First-principles data

ordered SnS0.8Te0.2 (C2/m) | r2SCAN | density 5.386 g/cc | mean nearest-neighbour (NN) spacing 2.802 Å | cell parameter a 13.82 Å | b-axis lattice constant 4.184 Å | c-axis lattice parameter 10.37 Å | β (conventional cell) 119.1 deg
LiAg2Ge (Fm-3m) | r2SCAN | density 7.607 g/cc | mean nearest-neighbour (NN) spacing 2.756 Å | cell parameter a 6.365 Å | Ag-site bond length averaged over the 8 nearest neighbours 2.756 Å [experiment: a = 6.326 Å (diffraction)]
double perovskite Ba2ScTaO6 (Fm-3m) | PBEsol | density 7.211 g/cc | mean nearest-neighbour (NN) spacing 2.185 Å | cell parameter a 8.191 Å | Ba-site bond length averaged over the 8 nearest neighbours 2.896 Å [experiment: a = 8.226 Å (powder, synchrotron X-ray diffraction)]
Ag4Ge2Te5S (Cm) | r2SCAN | density 5.820 g/cc | mean nearest-neighbour (NN) spacing 2.554 Å | cell parameter a 7.565 Å | b-axis lattice constant 13.27 Å | c-axis lattice parameter 7.091 Å | β (conventional cell) 91.77 deg
CaLaAgGa (F-43m) | r2SCAN | density 5.670 g/cc | mean nearest-neighbour (NN) spacing 3.237 Å | cell parameter a 7.475 Å | Ag-site bond length averaged over the 8 nearest neighbours 3.237 Å
HfIrCu2 (P4/mmm) | r2SCAN | density 14.25 g/cc | mean nearest-neighbour (NN) spacing 2.691 Å | cell parameter a 3.806 Å | c-axis lattice parameter 4.003 Å | Cu-site bond length averaged over the 12 nearest neighbours 2.738 Å
HfCo3B (Pm-3m) | r2SCAN | density 10.89 g/cc | mean nearest-neighbour (NN) spacing 2.069 Å | cell parameter a 3.822 Å | Hf-site bond length averaged over the 12 nearest neighbours 2.702 Å
Pb2Cd2S3Se (R-3m) | r2SCAN | density 7.049 g/cc | mean nearest-neighbour (NN) spacing 2.850 Å | cell parameter a 4.074 Å | c-axis lattice parameter 40.03 Å | Cd-site bond length averaged over the 6 nearest neighbours 2.812 Å